HSE run on Pb₂MnTeO₆ (Fm-3m, no. 225), on the lattice of Ba2MnTeO6 finished: mean nearest-neighbor separation = 2.150 angstrom, Pb-site bond length averaged over the 12 nearest neighbours = 2.909 angstrom
PET-OMAD-S (machine-learned potential) run on MgCdSeS (Pmm2, no. 25), -2.25% biaxial strain in the (001) plane finished: volume per atom = 19.5 A^3/atom
BLYP run on ordered LiSe₀.₇₅S₀.₂₅ (P3m1, no. 156), +5.4% shear strain between [0001] and [11-20] finished: strain energy per atom = 0.065 meV per atom, shear stress σs = 0.111 GPa
HISS run on NbGe2 (I4/mmm) (remark: without LO-TO splitting) finished: highest optical phonon frequency at Γ = 228 cm⁻¹
HISS run on RuNi₃Ge₂ (P4mm, no. 99) finished: DOS within ~0.2 eV of EF = 0.276 states/eV per atom
GGA-PBEsol run on Ru₃Ir (Pmm2, no. 25), on the lattice of Ru3Ni finished: DOS within ~0.2 eV of EF = 0.708 states/eV per atom, average vF = 6.469 10⁵ m/s, orientationally averaged unscreened plasma frequency = 8.682 eV, directionally averaged resistivity–mean free path product = 4.819 10⁻¹⁶ Ω m²
PET-OMAD-S (machine-learned potential) run on CdZnSe2 (I-42d) finished: volume per atom = 25.1 A^3/atom
HSE run on ordered Mg₀.₈Hg₀.₂O (I4/m, no. 87) finished: compression modulus = 156 GPa
r²SCAN run on NbCoAg (P63/mmc) (remark: without LO-TO splitting) finished: highest optical phonon frequency at Γ = 231 cm⁻¹
LDA (VWN) run on Ta₃In₃Al₂ (P-62m, no. 189) finished: calculated VBM–CBM gap = 0.00 eV
LDA run on TaNbW8Mo2 (P-1) finished: calculated VBM–CBM gap = 0.00 eV
PBEsol+U run on Co₄P₄Se₃S (R3, no. 146) finished: calculated VBM–CBM gap = 0.92 eV
HSE run on AlNbO4 (I41md), +2.25% shear strain between [001] and [100] finished: lowest optical-branch frequency at the BZ center (negative for an imaginary mode) = 81.84 cm⁻¹
r²SCAN+SOC run on HfTaZnGa (I-4m2) finished: DOS within ~0.2 eV of EF = 0.515 states/eV per atom, average vF = 4.952 10⁵ m/s
GGA-PBEsol run on M-type LuTaO₄, -1.5% uniaxial strain along [001] (remark: without LO-TO splitting) finished: highest optical phonon frequency at Γ = 816 cm⁻¹
LDA run on rock-salt AlN, -0.8% uniaxial strain along [111] finished: calculated minimum direct band gap = 6.029 eV [experiment: AlN (F-43m): smallest direct gap = 5.93 eV (film, spectroscopic ellipsometry)]
M11 run on PbC₂O₄ (C2/c, no. 15) finished: calculated minimum direct band gap = 9.764 eV
LDA run on MgIn2SnAs4 (I-42m) finished: lowest optical-branch frequency at the BZ center (negative for an imaginary mode) = 53.44 cm⁻¹
PET-OMat-S (machine-learned potential) run on Hf₂GaN (R-3m, no. 166) finished: volume per atom = 15.6 A^3/atom
PET-OMat-S (machine-learned potential) run on In₂GaP₃ (P3m1, no. 156), -1.5% biaxial strain in the (0001) plane finished: average κL at 300 K = 33.90 W/(m·K), κL perpendicular to c at 300 K = 34.25 W/(m·K), c-axis lattice thermal conductivity at 300 K = 33.19 W/(m·K), directionally averaged lattice thermal conductivity at 300 K without isotope scattering = 34.45 W/(m·K)
HSE run on ZnSnSSe (R-3m) finished: DOS within ~0.2 eV of EF = 0.039 states/eV per atom
r²SCAN run on Li₂O (P4₂/mnm, no. 136), -3.6% biaxial strain in the (110) plane, other dimensions held finished: static dielectric constant = 7.0 [experiment: unstrained Li2O (Fm-3m): static permittivity = 8.1 (single crystal, 298 K)]
GGA-PBEsol run on ZrAlN₂ (I4₁/amd, no. 141), on the lattice of NbAlN2 finished: DOS within ~0.2 eV of EF = 0.205 states/eV per atom
r²SCAN run on AlGe₂Sb (I-42d, no. 122), +1.6% biaxial strain in the (001) plane (remark: without LO-TO splitting) finished: highest optical phonon frequency at Γ = 357 cm⁻¹
r²SCAN run on Pd2AgCu3 (P4/mmm) finished: ρλ along the c-axis = 14.04 10⁻¹⁶ Ω m²
PET-OMat-S (machine-learned potential) run on RuCuAl₂ (Fm-3m, no. 225) (remark: without LO-TO splitting) finished: highest optical phonon frequency at Γ = 310 cm⁻¹
HSE run on LaPdMgGa2 (F222) finished: lowest optical-branch frequency at the BZ center (negative for an imaginary mode) = 83.63 cm⁻¹
LDA+SOC run on MoPbO₂ (C2/m, no. 12) finished: magnetization M = 0.00 μ_B/atom
GGA-PBEsol run on CdBi₂HfO₆ (R3, no. 146), on the lattice of MgBi2HfO6 finished: lowest optical-branch frequency at the BZ center (negative for an imaginary mode) = 99.79 cm⁻¹, mean high-frequency relative permittivity = 6.204, direction-averaged n(0) = 2.491, optical birefringence (extraordinary minus ordinary) = -0.107
r²SCAN run on CsRbK₂Cd₄As₄ (C2/m, no. 12) finished: calculated VBM–CBM gap = 0.19 eV
MACE-MPA-0+D3(BJ) (machine-learned potential) run on Na₂Cu₂SSe (Amm2, no. 38) finished: lowest optical-branch frequency at the BZ center (negative for an imaginary mode) = -29.93 cm⁻¹
rev-vdW-DF2 run on Sr4As2ClBr (P2/m), +2% biaxial strain in the (100) plane finished: strain energy per atom = 4.977 meV per atom, mean biaxial stress (tension positive) = 1.206 GPa